K₃AlGa₂O₆ (C2/m) | DFT (r2SCAN) | static dielectric constant: 11
ScTiN (P-6m2) | HSE12s (remark: without LO-TO splitting) | highest zone-center phonon: 628 cm⁻¹
α-cristobalite SiO₂, under uniaxial strain of +2% in the [001] direction | non-SCC DFTB (tight binding) | energy relative to the unstrained cell: 0.637 meV/atom | uniaxial stress, positive in tension: 0.779 GPa
ordered Hg₀.₂Zn₀.₈Te (I-4m2) | SevenNet-0 (machine-learned potential) | shear modulus (Hill average): 13.91 GPa | Young's modulus (Hill average): 37.50 GPa | elastic constant C11: 63.20 GPa | elastic constant C12: 24.59 GPa | elastic constant C13: 35.43 GPa | elastic constant C33: 53.31 GPa
KMgAgTe2 (I-4m2) | DFT (PBEsol) | electron effective mass: 0.16 electron masses
LaScZn₄ (P6/mmm) | r2SCAN+SOC | density of states within about 0.2 eV of the Fermi level: 0.689 states/eV per atom
CaZnAl6 (P4/mmm) | DFT (PBEsol) | volume: 20 Å³ per atom
CuCd (Pnma) | SevenNet-0 (machine-learned potential) | lowest optical phonon at the zone centre (negative if imaginary): 48.89 cm⁻¹
Ta5Rh2 (I4/mmm) | DFT (PBEsol) (remark: without LO-TO splitting) | highest zone-center phonon: 195 cm⁻¹
TiZn₂Ga (P4/mmm), lattice parameters set to VZn₂Ga values | DFT (r2SCAN) | phonon-limited resistivity at 300 K: 9 μΩ cm
PdB (I4/mmm) | DFT (PBEsol) | resistivity times mean free path, ρλ (in the basal plane): 18.23 10⁻¹⁶ Ω m² | resistivity times mean free path, ρλ (along c): 45.81 10⁻¹⁶ Ω m²
SnC₂N₂Se₂ (P-1) | DFT (LDA) | calculated smallest direct gap: 2.105 eV
Ta₂WB₂ (P4/mbm) | DFT (r2SCAN) | formation energy: -0.7 eV per atom
4H-Ag (P6₃/mmc), under uniaxial strain of -2.4% in the [11-20] direction | EAM (force field) | volume: 17 Å³ per atom; vs experimental value: unstrained Ag (P63/mmc): volume = 18.04 Å³/atom (diffraction)
MgHfN2 (I41/amd) | AM05 (remark: doubtful: it includes the strain energy of another functional's geometry) | formation energy: -1.7 eV per atom
LaZnSi (P-6m2) | DFT (r2SCAN) | phonon-limited resistivity at 300 K: 68 μΩ cm
HfCd (P4/nmm) | DFT (r2SCAN) | density of states within about 0.2 eV of the Fermi level: 0.480 states/eV per atom | Drude plasma energy (mean over directions): 4.649 eV | Drude plasma energy (in the basal plane): 4.920 eV | Drude plasma energy (along c): 4.053 eV | resistivity times mean free path, ρλ (mean over directions): 16.54 10⁻¹⁶ Ω m² | resistivity times mean free path, ρλ (in the basal plane): 14.87 10⁻¹⁶ Ω m²
RbCdClBr₂ (P2₁/m), under biaxial strain of +1.5% in the (001) plane | HISS | calculated smallest direct gap: 4.864 eV
RbIrSe₂ (R-3m) | hybrid DFT (HSE06) | calculated smallest direct gap: 2.139 eV | hole mass (harmonic mean over directions): 0.814 m_e
AgAl₃ (C2/c) | PET-OMAD-S (machine-learned potential) | formation energy: 0.0 eV per atom
Ti₃C₂N (I4/mmm) | r2SCAN-L | formation energy: -1.3 eV per atom
YScIn₂N₄ (P4/mmm), under biaxial strain of +1.2% in the (001) plane | MS-PBEl | energy relative to the unstrained cell: 2.710 meV/atom | mean in-plane stress, positive in tension: 3.363 GPa
Al₂CS (P-4m2) | DFT (LDA) (remark: without LO-TO splitting) | highest zone-center phonon: 732 cm⁻¹
Cu3Au-type Pt₃Cd, under biaxial strain of +0.8% in the (001) plane | PET-MAD-S 1.6 (machine-learned potential) | volume: 16 Å³ per atom